DFT results

C8H12N4 (space group P-1, No. 2), uniaxial strain ε = +1.2% along [001]; rVV10; cell volume per atom: 9 A^3/atom [experiment: unstrained C8H12N4 (P-1): volume = 9.86 Å³/atom (183 K, diffraction)]
SnGeSi4 (space group Cm, No. 8); PBEsol (remark: doubtful: the gap is so narrow that the bands may be inverted); CBM effective mass: 0.26 m₀
C26H12Br4GaS14 (space group P2_1/m, No. 11), biaxially strained by +0.8% in the (001) plane; r2SCAN+D3(BJ); cell volume per atom: 16 A^3/atom [experiment: unstrained C26H12Br4GaS14 (P21/m): volume = 16.26 Å³/atom (298 K, diffraction)]
ZnTe (space group Pnma); HSE06; theoretical direct gap E_g,dir: 2.398 eV [experiment: ZnTe (F-43m): band gap = 2.2 eV (approximate)]
InCd2SbO6 (space group R3, No. 146), +2.25% uniaxial deformation along [0001], cell otherwise fixed; TASK; theoretical energy band gap: 2.1 eV
GaInAg2O4 (space group P-3m1, No. 164); r2SCAN; theoretical energy band gap: 0.8 eV
GaScF6 (space group R-3, No. 148); PBEsol (remark: without LO-TO splitting); highest optical phonon frequency at Γ: 646 1/cm
HfLi2Rb2Te4 (space group C2/m, No. 12); PET-OMat-S (machine-learned potential); cell volume per atom: 32 A^3/atom
Mg5TiZr4 (space group P4/mmm, No. 123); PBEsol; formation energy: 0.2 eV atom⁻¹
HfBa2OS3 (space group Immm, No. 71), biaxially strained by -0.5% in the (001) plane; HSE06; longest O–neighbour distance in the first coordination sphere: 2.047 angstrom; ε_⊥ (normal to the (001) plane): 0.243 %
Ba2SiO4 (space group P21/m), -3.6% biaxial strain in the (100) plane; LAK; cell volume per atom: 18 A^3/atom [experiment: unstrained Ba2SiO4 (Pnma): volume = 15.84 Å³/atom (diffraction)]
TaNi2YO6 (space group R3, No. 146), in the ScNi2TaO6 lattice; PBEsol; bulk modulus B_0: 203 GPa